Simulation summary

[r2SCAN] ordered CdS0.4Se0.4Te0.2 (R3m): mean electron mass = 0.10 m_e
[HSE06] Lu4Te3SeS3 (C2): computed band gap = 2.06 eV
[PBEsol] rock-salt sodium fluoride (Fm-3m), (111) plane strained biaxially by -3%: energy relative to the unstrained cell = 7.664 meV/atom, mean in-plane stress, positive in tension = -3.151 GPa
[MACE-MPA-0 (machine-learned potential)] Li4Cu (I4/mmm): lowest optical phonon at the zone centre (negative if imaginary) = 96.72 cm⁻¹
[SG4] CuCsC2 (P4/mmm) (remark: doubtful): hole mass (harmonic mean over directions) = 0.956 m_e
[LDA] CuGePS (R3m), +3.38% [1-100]/[11-20] shear strain: density of states within about 0.2 eV of the Fermi level = 0.088 states/eV per atom
[HLE17] ordered ZrPtGe0.5Sn0.5 (R3m): mean electron mass = 0.88 m_e
[PET-OMat-S (machine-learned potential)] GaIn2PSb2 (P-4m2) (remark: without LO-TO splitting): top optical phonon = 282 cm-1
[MACE-MPA-0 (machine-learned potential)] ordered AgAlTe0.5S1.5 (C2): shear modulus (Hill average) = 16.10 GPa, Young's modulus (Hill average) = 43.45 GPa, Poisson's ratio (Hill average) = 0.349, longitudinal speed of sound in a polycrystal = 4.035 km/s, transverse speed of sound in a polycrystal = 1.942 km/s, elastic Debye temperature = 225.4 K
[r2SCAN] ordered YSe0.75S0.25 (Pm-3m): lattice constant a = 5.706 Å, density = 5.584 g/cm³, mean distance to the nearest neighbour = 2.853 Å
[SCAN] Mo2SrSi2C (P4/mmm), +1.2% [100]/[001] shear strain: computed band gap = 0.00 eV
[PBEsol] NbSc2B6 (P6/mmm): density of states within about 0.2 eV of the Fermi level = 0.175 states/eV per atom, shear modulus (Hill average) = 241.8 GPa, Young's modulus (Hill average) = 541.0 GPa, elastic constant C11 = 592.4 GPa, elastic constant C12 = 50.25 GPa, elastic constant C13 = 105.9 GPa
[GW (G0W0 from HSE06)] HfAg3KSe4 (P-43m): computed smallest direct gap = 3.190 eV
[r2SCAN] ordered Sn0.25Si0.375Ge0.375 (Pm), -1% uniaxial deformation along [001]: longest distance from Ge to its first shell of neighbours = 2.649 Å, mean transverse strain = 0.191 %
[r2SCAN] RuHf2 (I4/mmm): energy of formation = -0.51 eV/atom
[PBEsol] PtSe (R3m), biaxially strained by +3% in the (0001) plane, cell otherwise fixed: density of states within about 0.2 eV of the Fermi level = 0.504 states/eV per atom, energy relative to the unstrained cell = 29.04 meV/atom, mean in-plane stress, positive in tension = 7.531 GPa
[PET-OMat-S (machine-learned potential)] ordered Ag2CdSiSe0.5S3.5 (Pm): shear modulus (Hill average) = 16.55 GPa, Young's modulus (Hill average) = 44.98 GPa, highest zone-centre vibration of the computed cell = 486.5 cm⁻¹, energy of mixing from Ag2CdSiS4 and Ag2CdSiSe4 in the Pmn21 structure = 3.578 meV/atom, Poisson's ratio (Hill average) = 0.359, longitudinal speed of sound in a polycrystal = 4.074 km/s
[PBEsol] ordered AlSb0.6As0.4 (Cm), biaxially strained by +2.25% in the (001) plane, cell otherwise fixed: lowest optical phonon at the zone centre (negative if imaginary) = 60.09 cm⁻¹
[r2SCAN] AlNb2C (R-3m): density of states within about 0.2 eV of the Fermi level = 0.562 states/eV per atom, mean Fermi velocity = 4.210 10⁵ m/s
[r2SCAN] YLiTe2 (R-3m): mean electron mass = 0.41 m_e
[mBEEF] antiperovskite tetracobalt nitride: density of states within about 0.2 eV of the Fermi level = 0.977 states/eV per atom, spin polarisation near the Fermi level = -77.86 %, largest spin moment on one atom = 2.037 μB; vs experiment: Co4N (Pm-3m): ordered moment 1.75 μB (film, for Co, 17 K, polarised neutron reflectivity at 0.5 T)
[HSE06] PbPd2Mn (Fm-3m), using the MnPd2Sn cell parameters: lowest optical phonon at the zone centre (negative if imaginary) = 107.0 cm⁻¹
[HISS] NbFe4Pd (F-43m): net moment = 1.56 μB/atom
[HSE06] Ga3PSb2 (Pmm2): computed smallest direct gap = 0.611 eV
[r2SCAN] ordered CdSe0.25Te0.75 (P3m1): computed smallest direct gap = 0.829 eV
[r2SCAN] ZnMgPb3Te5 (R3m): energy of formation = -0.52 eV/atom
[optB86b-vdW] B2NP (P-4m2), at 4 GPa: computed band gap = 0.51 eV
[RS-DDH] Na2KP (Pmmn), (001) plane strained biaxially by +1.5%: computed smallest direct gap = 1.094 eV
[vdW-DF3-opt1] CdSe (Fm-3m), at 2 GPa: volume = 22.1 Å³/atom; vs experiment: CdSe (P63mc) at ambient pressure: volume 28.05 Å³/atom (diffraction)
[r2SCAN] CuRhIr2 (P4mm): lattice constant a = 2.714 Å, lattice constant c = 7.318 Å, density = 16.97 g/cm³, mean distance to the nearest neighbour = 2.638 Å
[r2SCAN] double perovskite La2MgGeO6: computed smallest direct gap = 5.043 eV
[PBEsol] V2WMo2 (R-3m): phonon-limited resistivity at 300 K = 6.3 μΩ cm